Calculated properties

A neutral nitrogen vacancy (VN) in CaLiN (P42/mmc) (24-site supercell) was studied in r2SCAN meta-GGA (remark: doubtful), where its net spin moment of the cell equals 1 μB.

Within DFT-LDA, copper replacing silicon (CuSi) in wurtzite-derived beryllium silicon nitride (1/8 substitution) is found to have a net spin moment of the cell of 2.999 μB and a largest spin moment on one atom of 0.844 μB.

Neutral antisite zinc on the magnesium sublattice (ZnMg) in ordered Mg0.25Zn0.75O (Cmmm) (32-site supercell) was studied in DD-RSH-CAM, where its calculated widest gap near the Fermi level equals 4.308 eV and its calculated gap between filled and empty levels equals 4.308 eV. Experimentally, Mg0.25Zn0.75O (alloy, wurtzite, P63mc) has a band gap of 3.8 eV (film, 300 K, optical absorption).

HfInIr (P-62m) was studied in r2SCAN+SOC, where its density of states within about 0.4 eV of the Fermi level equals 0.344 states/eV per atom.

Al2Co3Ga2 (R-3m) was studied in DFT (PBEsol), where its lowest optical phonon at the zone centre (negative if imaginary) equals 112.4 cm⁻¹.

Within r2SCAN+SOC, Cu3In (I4/mmm) (remark: doubtful: it includes the strain energy of another functional's geometry) is found to have a formation energy of 0.01 eV per atom.

Nb2Au3 (I4/mmm) was studied in SevenNet-0 (machine-learned potential), where its lowest optical phonon at the zone centre (negative if imaginary) equals 53.65 cm⁻¹.

a BiIn2Sb(110) slab (I-42d) (slab thickness = 7.0 Å) was studied in SCAN, where its electron affinity equals 4.28 eV.

Within HISS, Sn substituting for Al (12-fold site) in Ir5Al6 (C2/m) (1 in 18) is found to have a density of states within about 0.4 eV of the Fermi level of 0.190 states/eV per atom.

Within DFT (PBEsol), a MnTiW2(110) slab (F-43m) (slab thickness = 10.8 Å) is found to have a density of states within about 0.2 eV of the Fermi level of 0.929 states/eV per atom, a spin polarisation near the Fermi level of 1.93 % and a largest spin moment on one atom of 2.157 μB.

Within r2SCAN+rVV10, a rhombohedral nickel subselenide(10-10) slab (slab thickness = 8.6 Å) is found to have a density of states within about 0.2 eV of the Fermi level of 0.594 states/eV per atom.

Within DFT (PBEsol), an Ag4Au5Ge(110) slab (P4/mmm) (slab thickness = 8.2 Å) is found to have a surface energy of 1.09 J/m².

a CdPbSe2(10-10) slab (P63mc) (slab thickness = 3.7 Å) was studied in rSCAN, where its ionization potential equals 5.34 eV.

Within DFT (PBEsol), the (100) surface of YRh2Ga2 (P4/nmm) (6.3 Å film) is found to have a surface energy of 1.59 J/m².

Within HSE06 hybrid DFT, 3R graphite (carbon) is found to have a calculated gap between filled and empty levels of 0.071 eV.

Within DFT (PBEsol), bismuth replacing tungsten (BiW) (site 1 of 4) in CN3Nb2W2 (P3m1) (25% Bi-doped) is found to have a density of states within about 0.4 eV of the Fermi level of 0.287 states/eV per atom.